Computed values

| compound | space group | case | theory | remark | result | measured |
|---|---|---|---|---|---|---|
| AgAl3 | P4/mmm | - | DFT-PBEsol | - | formation energy from the elements -0.03 eV/atom | - |
| monoclinic Ag$_3$In$_3$Bi$_2$ | Pm, monoclinic | at 1.5 GPa | DFT-PBEsol | - | V/N 23.1 Å3/atom | - |
| TaW2Nb2 | I4/mmm | - | DFT (LDA) | - | formation energy from the elements -0.06 eV/atom | - |
| Sc2Ge2Se5 | - | sheet, +1% biaxial strain in its plane | DFT-HSE06 | - | valence band maximum below the vacuum level 5.90 eV | - |
| Ti2SiGe | C2/m | +2.4% biaxial strain in the (001) plane | DFT-r2SCAN | without LO-TO splitting | ω$_{max}$(Γ) 370 cm^-1 | - |
| h-magnesium oxide | P6$_3$/mmc, hexagonal | +0.75% uniaxial strain along [0001] | DFT (LDA) | - | V/N 10.7 Å3/atom | unstrained MgO (Fm-3m): volume 9.34 Å³/atom (296 K, diffraction) |
| 2H-gallium antimonide | - | - | DFT-PBEsol | - | V/N 28.5 Å3/atom | - |
| rhombohedral MoMn$_2$Ni | R-3m, rhombohedral | - | DFT-PBE | - | maximum site-projected spin moment 1.240 Bohr magnetons | - |
| tetragonal Ni$_3$PdIn$_2$ | I4mm, tetragonal | - | DFT-PBEsol | - | formation energy from the elements -0.13 eV/atom | - |
| trigonal WMoB$_4$ | P-3m1, trigonal | +2.4% biaxial strain in the (0001) plane | DFT-PBE | - | theoretical band-gap energy 0.00 eV | - |
| monoclinic NbVO$_5$ | Cm, monoclinic | -3.6% biaxial strain in the (001) plane, other dimensions held | DFT-PBEsol | - | theoretical band-gap energy 1.57 eV | - |
| orthorhombic zinc indium selenide (ZnIn$_2$Se$_4$) | Aem2, orthorhombic | - | DFT-PBEsol | - | theoretical band-gap energy 0.84 eV | ZnIn2Se4 (I-4): band gap 1.82 eV |
| trigonal InAl$_4$GaN$_6$ | P3m1, trigonal | +2% biaxial strain in the (10-10) plane | DFT (LDA) | - | theoretical direct band gap 1.275 eV | - |
| rhombohedral Sn$_3$SiO$_8$ | R-3, rhombohedral | +2% uniaxial strain along [11-20] | DFT-PBE | - | electron band mass 0.15 m₀ | - |
| tetragonal Sc$_5$YN$_6$ | P4/mmm, tetragonal | - | DFT-PBEsol | - | lowest ω$_{opt}$(Γ) (< 0 if imaginary) 120.5 cm^-1 | - |
| tetragonal CsCdSb | P4/nmm, tetragonal | - | PET-OMAD-S (machine-learned potential) | - | lowest ω$_{opt}$(Γ) (< 0 if imaginary) 38.40 cm^-1 | - |
| monoclinic Al$_4$PAs$_2$Sb | Cm, monoclinic | on the lattice of Ga4PAs2Sb | DFT-PBEsol | - | mean nearest-neighbour (NN) spacing 2.431 Å; average Al-site bond length (4 nearest neighbors) 2.479 Å | - |
| MgZnPI | - | two-dimensional structure, +3% uniaxial strain in its plane, at right angles to a shortest lattice vector | PBE+D3(BJ) | doubtful | valence band maximum below the vacuum level 3.22 eV | - |
| Hf3Ta2S6Se4 | P3m1 | - | DFT-r2SCAN | - | density of states N(E) averaged over approximately E$_F$ ± 0.4 eV 0.271 states/eV per atom | - |
| orthorhombic Ni$_3$Ag$_3$Sn$_2$ | Pmm2, orthorhombic | - | DFT-PBEsol | - | V/N 15.2 Å3/atom | - |
| tetragonal MnFeNi$_6$ | P4/mmm, tetragonal | +1.5% biaxial strain in the (100) plane, other dimensions held | DFT-PBEsol | - | theoretical band-gap energy 0.00 eV | - |
| HfZrN2Br2 | - | sheet, +6% uniaxial strain in its plane, at right angles to a shortest lattice vector | DFT-PBE | doubtful | valence band maximum below the vacuum level 6.18 eV | - |
| WVS2Se2 | P-6m2 | - | PBE+D3(BJ) | - | V/N 18.1 Å3/atom | - |
| tetragonal Sc$_5$In$_2$N$_7$ | I4/mmm, tetragonal | -0.75% uniaxial strain along [001] | PET-OMat-S (machine-learned potential) | - | strain energy E$_s$ 0.563 meV per atom; applied uniaxial stress (σ > 0 for tension) -1.957 GPa | - |
| hexagonal Cu$_2$NiSe$_3$ | P-6m2, hexagonal | at 4.5 GPa | DFT-PBE | - | V/N 18.9 Å3/atom | - |
| hexagonal sodium chloride (NaCl) | P6$_3$/mmc, hexagonal | - | DFT-PBE | - | static ε$_r$ 7.0 | NaCl (Fm-3m): static permittivity 5.62 (293 K, at 2 MHz) |
| rhombohedral Ta$_3$Mo$_3$ZnGe | R3, rhombohedral | +2.4% uniaxial strain along [0001], other dimensions held | DFT-PBE | - | mean nearest-neighbour (NN) spacing 2.603 Å; shortest Mo–neighbor distance in the first coordination shell 2.528 Å; longest center-to-vertex distance in the Mo coordination polyhedron 3.164 Å | - |
| cubic stannous fluoride (SnF$_2$) | Fm-3m, cubic | on the lattice of PbF2 | GW (G₀W₀@PBE) | - | theoretical band-gap energy 4.97 eV | - |
| hexagonal Li$_2$Ti$_3$VO$_8$ | P6$_3$mc, hexagonal | - | PBE+U | - | V/N 10.7 Å3/atom | - |
| orthorhombic BaPbPBr | Pmm2, orthorhombic | - | DFT-PBEsol | without LO-TO splitting | ω$_{max}$(Γ) 262 cm^-1 | - |
| monoclinic GaAl$_3$P$_4$ | Cc, monoclinic | - | DFT-r2SCAN | - | V/N 20.4 Å3/atom | - |
| vacancy-ordered double perovskite cesium hexachlorostannate | - | - | DFT-PBE | - | a-axis lattice constant 10.73 Å; density 3.206 g/cc; mean nearest-neighbour (NN) spacing 2.772 Å | a = 10.35 Å (K2PtCl6 type) |